We ran r²SCAN on Zn<sub>7</sub>PbO<sub>8</sub> (P3m1, trigonal) ((0001) biaxial strain, ε = +4.5%) and found that its average volume per atom is 13.4 Å^3/atom. When ordered Mg<sub>0.4</sub>Cd<sub>0.6</sub>Te (I-4m2, tetragonal) is calculated with BLYP, the average volume per atom is 37.0 Å^3/atom. When ZrHf<sub>2</sub>SiO<sub>8</sub> (Pm, monoclinic) is calculated with PBEsol, the average volume per atom is 18.4 Å^3/atom. We ran SOGGA11 on SrGeN<sub>2</sub>O<sub>8</sub> (C2/m, monoclinic) and found that its average volume per atom is 12.1 Å^3/atom. We ran PBEsol on Cd<sub>3</sub>Pb<sub>2</sub>SeTe<sub>4</sub> (I4mm, tetragonal) (under 4.5 GPa) and found that its average volume per atom is 26.7 Å^3/atom. When NiAg<sub>8</sub> (I4/mmm, tetragonal) is calculated with LDA, the average volume per atom is 15.4 Å^3/atom. We ran PBEsol on TiSnBa<sub>2</sub>O<sub>6</sub> (P4/mmm, tetragonal) (initial symmetry Pmm2) and found that its average volume per atom is 13.3 Å^3/atom. When ordered ZrPtGa<sub>0.5</sub>Al<sub>0.5</sub> (P-6m2, hexagonal) is calculated with SG4, the average volume per atom is 16.8 Å^3/atom. When RbVBr6 (F-43m) is calculated with vdW-DF-cx, the average volume per atom is 31.4 Å^3/atom. When CrSrF<sub>4</sub> (I4/mcm, tetragonal) (ferromagnetic (101) planes stacked antiferromagnetically) is calculated with HSE06, the average volume per atom is 14.9 Å^3/atom. As measured, CrSrF4 (I4/mcm) has a volume of 14.64 Å³/atom (diffraction). When AlNi<sub>4</sub>Ti<sub>5</sub> (P4/mmm, tetragonal) is calculated with r2SCAN+rVV10, the average volume per atom is 13.8 Å^3/atom. When BePb3S4 (I-42m) is calculated with PBEsol, the average volume per atom is 28.0 Å^3/atom. When TiAg<sub>2</sub>Rb<sub>2</sub>Se<sub>4</sub> (C222, orthorhombic) is calculated with PET-MAD-S 1.6 (machine-learned potential), the average volume per atom is 29.1 Å^3/atom. When LaZr2Sn (Cmcm) is calculated with MACE-MPA-0 (machine-learned potential), the average volume per atom is 27.9 Å^3/atom. When CrMoSb<sub>4</sub> (Cm, monoclinic) ((001) biaxial strain, ε = +2.4%) is calculated with r²SCAN, the average volume per atom is 22.6 Å^3/atom. When gamma-nickel (uniaxially strained by +1.5% along [111]) is calculated with TPSS, the average volume per atom is 10.6 Å^3/atom. When unstrained Ni (Fm-3m) is measured, the volume is 10.94 Å³/atom (diffraction). We ran PBEsol on CdAu<sub>3</sub> (I4/mmm, tetragonal) (uniaxially strained by -2% along [110]) and found that its average volume per atom is 17.4 Å^3/atom. Measurements on unstrained CdAu3 (P4/mmm) find a volume of 17.46 Å³/atom (diffraction). When Sr2Pd3ZnGe4 (P-4m2) is calculated with r2SCAN+SOC, the average volume per atom is 19.8 Å^3/atom. When TiSnH<sub>6</sub> (Fm-3m, cubic) is calculated with r²SCAN, the average volume per atom is 13.0 Å^3/atom. When Al<sub>4</sub>Pd<sub>5</sub>La (P4/mmm, tetragonal) is calculated with PBEsol, the average volume per atom is 15.6 Å^3/atom. When In<sub>4</sub>Sr<sub>3</sub>O<sub>9</sub> (R32, rhombohedral) is calculated with SevenNet-l3i5 (machine-learned potential), the average volume per atom is 15.2 Å^3/atom. We ran r²SCAN on β-tridymite silica (P6<sub>3</sub>/mmc, hexagonal) and found that its average volume per atom is 16.9 Å^3/atom. When it is measured, the volume is 15.23 Å³/atom (diffraction). When La4Zn2Al (R-3m) is calculated with PET-MAD-S 1.6 (machine-learned potential), the average volume per atom is 27.9 Å^3/atom. When Cr<sub>2</sub>Y<sub>2</sub>C<sub>3</sub> (C2/m, monoclinic) ((001) biaxial strain, ε = +2%) is calculated with HSE06, the average volume per atom is 13.5 Å^3/atom. We ran r²SCAN on ditungsten boride (I4/mcm, tetragonal) and found that its average volume per atom is 12.3 Å^3/atom. In experiments on it, the volume is 12.26 Å³/atom (diffraction). We ran optPBE-vdW on Ru2CoAl (P4/mmm) and found that its average volume per atom is 13.1 Å^3/atom. When SnMn<sub>4</sub>Se<sub>8</sub> (R-3m, rhombohedral) (ferromagnetic (10-10) planes stacked antiferromagnetically) is calculated with PBEsol, the average volume per atom is 22.9 Å^3/atom. When ZrNb3Pt8 (Immm) is calculated with PBEsol, the average volume per atom is 16.2 Å^3/atom. When CoRu<sub>2</sub>W (Pmm2, orthorhombic) is calculated with r2SCAN+rVV10, the average volume per atom is 13.1 Å^3/atom. When Sn<sub>6</sub>Ag<sub>2</sub>AuPd (P2, monoclinic) is calculated with PBEsol, the average volume per atom is 22.6 Å^3/atom. We ran GFN1-xTB (tight binding) on Pb<sub>4</sub>CdSe<sub>5</sub> (I4/mmm, tetragonal) ((110) biaxial strain, ε = -1%) and found that its average volume per atom is 25.5 Å^3/atom. We ran PBEsol on Ge6Se5Te (C2/m) (at 4 GPa) and found that its average volume per atom is 20.9 Å^3/atom.